Simulation summary

wolframite-type MgWO4 [P2/c]
functional: GW (G0W0@r2SCAN)
calculated energy gap: 5.41 eV
experiment: band gap 4.06 eV (wolframite, monoclinic)

Ti6In2C [Fm-3m]
functional: DFT-r2SCAN
calculated energy gap: 0.00 eV

Rb2PmPuO6 [Fm-3m]
functional: DFT-HSE06
remark: 4f levels left out
calculated energy gap: 3.21 eV

CuCdRhF6 [P42nm]
functional: DFT-HSE06
calculated energy gap: 1.53 eV

La2Zn3Ga4Sn [P-4m2]
functional: DFT-r2SCAN
calculated energy gap: 0.00 eV

BiNi2Se2 [P63/mmc]
functional: r2SCAN+rVV10
calculated energy gap: 0.00 eV

KYCdTe3 [Cmcm]
functional: r2SCAN+rVV10
calculated energy gap: 1.80 eV

RbHgBeF6 [C2]
functional: DFT-HSE06
calculated energy gap: 1.96 eV

Tm2O3 [Ia-3]
functional: DFT-r2SCAN
remark: 4f levels left out
calculated energy gap: 4.63 eV
experiment: band gap 5.4 eV (optical edge)

La2Ir3CuGe4 [P-4m2]
functional: DFT-HSE06
calculated energy gap: 0.00 eV

LaPtP [P-6m2]
functional: DFT-HSE06
calculated energy gap: 0.00 eV

ThSe2Cl2 [C2/m]
functional: r2SCAN+rVV10
calculated energy gap: 1.27 eV

Ba2SrI6 [P-62m]
functional: r2SCAN+rVV10
calculated energy gap: 3.18 eV

Yb2Fe12P7 [P-6]
functional: DFT-r2SCAN
calculated energy gap: 0.00 eV

Ba4N2HCl [R-3m]
functional: DFT-HSE06
calculated energy gap: 1.94 eV

Ba2NiPt3Sb4 [P-4m2]
functional: DFT-HSE06
calculated energy gap: 0.00 eV

Mn3ICl7 [Cm]
functional: r2SCAN+U+rVV10
calculated energy gap: 0.00 eV

UTiI6 [C2/m]
functional: DFT-HSE06
calculated energy gap: 1.33 eV

Ra2Mn3Sb2O2 [I4/mmm]
functional: DFT-HSE06
calculated energy gap: 0.77 eV

C2H6N2O [P21/c]
functional: DFT-HSE06
calculated energy gap: 6.65 eV

BaGdCo2O5 [P4/mmm]
functional: DFT-HSE06
calculated energy gap: 0.00 eV

Li4Np3TiS8 [R-3m]
functional: DFT-HSE06
calculated energy gap: 0.65 eV

C12H11FO4S [P-1]
functional: r2SCAN+rVV10
calculated energy gap: 3.59 eV

Sm3ReO7 [Amm2]
functional: DFT-r2SCAN
remark: 4f levels left out
calculated energy gap: 0.53 eV